DFT results

Within Stillinger-Weber (force field), trigonal Hg$_{2}$S$_{3}$Zn (#156) (remark: without LO-TO splitting) is found to have a highest Γ-point phonon frequency of 446 cm⁻¹.
Within PBEsol, cubic BaF2 (Fm-3m) (-2.4% uniaxial strain along [001]) (remark: without LO-TO splitting) is found to have a highest Γ-point phonon frequency of 257 cm⁻¹. When unstrained BaF2 (fluorite, Fm-3m) is measured, the highest zone-centre phonon is 240.9 cm⁻¹ (single crystal, 300 K, Raman spectroscopy).
WC-type MoP (+3% equibiaxial strain in (10$\bar{1}$0)) was studied in r2SCAN (remark: without LO-TO splitting), where its highest Γ-point phonon frequency equals 384 cm⁻¹. As measured, unstrained MoP (P-6m2) has a highest zone-centre phonon of 409 cm⁻¹ (single crystal, Raman at room temperature).
Within PBEsol, LuNi2Ge2 (I4/mmm) (remark: without LO-TO splitting) is found to have a highest Γ-point phonon frequency of 274 cm⁻¹.
cubic In$_{4}$P$_{3}$Sb (#215) was studied in LDA (remark: without LO-TO splitting), where its highest Γ-point phonon frequency equals 305 cm⁻¹.
Within PET-OMAD-S (machine-learned potential), trigonal CdMgS$_{3}$Zn (#156) (remark: without LO-TO splitting) is found to have a highest Γ-point phonon frequency of 365 cm⁻¹.
rock-salt CaO (Fm-3m) (at 16 GPa) was studied in PBEsol (remark: without LO-TO splitting), where its highest Γ-point phonon frequency equals 353 cm⁻¹. Experiment gives CaO (Fm-3m) at ambient pressure a highest zone-centre phonon of 311 cm⁻¹.
Within PBEsol, hexagonal CGa$_{2}$S (#194) (remark: without LO-TO splitting) is found to have a highest Γ-point phonon frequency of 462 cm⁻¹.
Within PET-MAD-S 1.6 (machine-learned potential), trigonal CN$_{2}$Zr$_{3}$ (#164) (remark: without LO-TO splitting) is found to have a highest Γ-point phonon frequency of 537 cm⁻¹.
L11 CuPt (+2% equibiaxial strain in (0001)) was studied in PBEsol (remark: without LO-TO splitting), where its highest Γ-point phonon frequency equals 248 cm⁻¹.
VNbCN (Pmm2) was studied in MACE-MPA-0 (machine-learned potential) (remark: without LO-TO splitting), where its highest Γ-point phonon frequency equals 530 cm⁻¹.
trigonal C$_{3}$Nb$_{2}$Ta (#164) was studied in r2SCAN (remark: without LO-TO splitting), where its highest Γ-point phonon frequency equals 656 cm⁻¹.